SiPSe3 (P21/c) by PET-OMAD-S (machine-learned potential) -> shear modulus (Hill average) 12.02 GPa, Young's modulus (Hill average) 29.91 GPa, Poisson's ratio (Hill average) 0.244, longitudinal speed of sound in a polycrystal 2.911 km/s, transverse speed of sound in a polycrystal 1.694 km/s, elastic Debye temperature 195.4 K
Zn5SSe2Te2 (R3m) by Stillinger-Weber (force field) -> shear modulus (Hill average) 35.47 GPa, Young's modulus (Hill average) 93.69 GPa, elastic constant C11 154.9 GPa, elastic constant C12 72.68 GPa, elastic constant C13 53.72 GPa, elastic constant C33 123.1 GPa
Si-III by vdW-DF2 (remark: doubtful) -> shear modulus (Hill average) 66.30 GPa, Young's modulus (Hill average) 149.8 GPa, Poisson's ratio (Hill average) 0.130, Vickers hardness (empirical estimate) 10.01 GPa, longitudinal speed of sound in a polycrystal 8.215 km/s, transverse speed of sound in a polycrystal 5.359 km/s [expt.: Si (Fd-3m): shear modulus = 66.6 GPa (isotropic aggregate from single-crystal elastic data), Young's modulus = 169 GPa (single crystal, bulk crystal), Poisson's ratio = 0.28 (298 K), microindentation hardness = 11.27 GPa, longitudinal speed of sound = 9.04 km/s, transverse speed of sound = 5.34 km/s]
zinc blende SnC by DFT (LDA) -> shear modulus (Hill average) 105.2 GPa, Young's modulus (Hill average) 254.2 GPa, elastic constant C11 237.2 GPa, elastic constant C12 99.10 GPa, elastic constant C44 139.5 GPa, Poisson's ratio (Hill average) 0.208
PtCu2Al2 (R3m) by PET-OMat-S (machine-learned potential) -> shear modulus (Hill average) 44.71 GPa, Young's modulus (Hill average) 119.9 GPa, elastic constant C11 170.6 GPa, elastic constant C12 97.82 GPa, elastic constant C13 89.69 GPa, elastic constant C33 250.3 GPa
GaN by DFT-PBEsol -> shear modulus (Hill average) 108.2 GPa, Young's modulus (Hill average) 272.5 GPa, elastic constant C11 346.0 GPa, elastic constant C12 127.3 GPa, elastic constant C13 91.62 GPa [expt.: shear modulus = 118 GPa, Young's modulus = 294 GPa, C11 = 390 GPa (wurtzite, single crystal, bulk), C12 = 129.2 GPa (wurtzite, single crystal, 303 K, resonant ultrasound spectroscopy with laser-Doppler interferometry), C13 = 106 GPa (wurtzite)]
In3GaAl3P7 (R3m) by MACE-MPA-0 (machine-learned potential) -> shear modulus (Hill average) 36.08 GPa, Young's modulus (Hill average) 94.05 GPa, elastic constant C11 136.9 GPa, elastic constant C12 55.16 GPa, elastic constant C13 46.63 GPa, elastic constant C33 146.7 GPa
CaMgZn4As4 (P2/m) by DFT-PBEsol -> shear modulus (Hill average) 33.79 GPa, Young's modulus (Hill average) 86.58 GPa
ordered Sc0.5In0.5N (R-3m) by MACE-MPA-0 (machine-learned potential) -> shear modulus (Hill average) 102.3 GPa, Young's modulus (Hill average) 255.5 GPa, elastic constant C11 334.8 GPa, elastic constant C12 106.3 GPa, elastic constant C13 78.87 GPa, elastic constant C33 325.4 GPa
AlTaO4 (I41/amd) by DFT-PBEsol -> shear modulus (Hill average) 98.50 GPa, Young's modulus (Hill average) 262.0 GPa, elastic constant C11 486.8 GPa, elastic constant C12 110.4 GPa, elastic constant C13 162.9 GPa
Ti3CuAl2 (P2/m) by MACE-MPA-0 (machine-learned potential) -> shear modulus (Hill average) 55.70 GPa, Young's modulus (Hill average) 144.3 GPa
Cd3S2Te (P3m1) by SevenNet-0 (machine-learned potential) -> shear modulus (Hill average) 12.10 GPa, Young's modulus (Hill average) 33.11 GPa, elastic constant C11 58.95 GPa, elastic constant C12 31.93 GPa, elastic constant C13 31.55 GPa, elastic constant C33 71.21 GPa
hexagonal WO3 (P6/mmm) by PET-OMAD-S (machine-learned potential) -> shear modulus (Hill average) 111.2 GPa, Young's modulus (Hill average) 275.7 GPa, elastic constant C11 370.6 GPa, elastic constant C12 86.04 GPa, elastic constant C13 30.89 GPa, elastic constant C33 567.8 GPa
Sr2ScNbO6 (P4/mmm) by DFT-PBE -> shear modulus (Hill average) 84.72 GPa, Young's modulus (Hill average) 213.5 GPa, elastic constant C11 308.8 GPa, elastic constant C12 77.67 GPa, elastic constant C13 72.29 GPa
Lu4AsPSe3 (P-6m2) by PET-MAD-S 1.6 (machine-learned potential) -> shear modulus (Hill average) 20.13 GPa, Young's modulus (Hill average) 54.96 GPa, elastic constant C11 112.2 GPa, elastic constant C12 76.73 GPa, elastic constant C13 24.88 GPa, elastic constant C33 136.7 GPa
Li3Bi (P63/mmc) by DFT (LDA) -> shear modulus (Hill average) 23.76 GPa, Young's modulus (Hill average) 56.02 GPa, elastic constant C11 74.40 GPa, elastic constant C12 16.43 GPa, elastic constant C13 1.85 GPa
Ti3Ru2Al3 (Pmm2) by PET-OMat-S (machine-learned potential) -> shear modulus (Hill average) 52.83 GPa, Young's modulus (Hill average) 141.2 GPa, Poisson's ratio (Hill average) 0.336, longitudinal speed of sound in a polycrystal 6.034 km/s, transverse speed of sound in a polycrystal 3.000 km/s, elastic Debye temperature 405.6 K
ordered Mg0.5Zn0.5O (P3m1) by rigid-ion Morse (force field) -> shear modulus (Hill average) 34.35 GPa, Young's modulus (Hill average) 94.91 GPa, energy relative to the Pmn21 structure 0.81 meV/atom
KLaNBr (R3m) by AM05 -> shear modulus (Hill average) 21.43 GPa, Young's modulus (Hill average) 55.21 GPa, elastic constant C11 82.91 GPa, elastic constant C12 40.49 GPa, elastic constant C13 19.92 GPa
Ti4Ni3P8 (P-4m2) by PET-OMat-S (machine-learned potential) -> shear modulus (Hill average) 76.52 GPa, Young's modulus (Hill average) 194.2 GPa, elastic constant C11 232.0 GPa, elastic constant C12 92.39 GPa, elastic constant C13 99.25 GPa, elastic constant C33 213.1 GPa
Co2NiGaN (P4/mmm) by PET-OMat-S (machine-learned potential) -> shear modulus (Hill average) 66.60 GPa, Young's modulus (Hill average) 179.4 GPa, elastic constant C11 345.7 GPa, elastic constant C12 113.6 GPa, elastic constant C13 128.0 GPa, elastic constant C33 329.4 GPa
2H-Si0.5Ge0.5 by GFN1-xTB (tight binding) -> shear modulus (Hill average) 38.15 GPa, Young's modulus (Hill average) 97.99 GPa, elastic constant C11 133.3 GPa, elastic constant C12 52.17 GPa, elastic constant C13 39.83 GPa, elastic constant C33 150.6 GPa
wurtzite-derived β-CuGaO2 by SevenNet-0+D3(BJ) (machine-learned potential) -> shear modulus (Hill average) 25.33 GPa, Young's modulus (Hill average) 70.12 GPa, Poisson's ratio (Hill average) 0.384, longitudinal speed of sound in a polycrystal 4.830 km/s, transverse speed of sound in a polycrystal 2.095 km/s, elastic Debye temperature 308.7 K
AlSc5GaN7 (Cm) by PET-OMat-S+D3(BJ) (machine-learned potential) -> shear modulus (Hill average) 138.4 GPa, Young's modulus (Hill average) 340.2 GPa, Poisson's ratio (Hill average) 0.229, longitudinal speed of sound in a polycrystal 9.158 km/s, transverse speed of sound in a polycrystal 5.432 km/s, elastic Debye temperature 815.2 K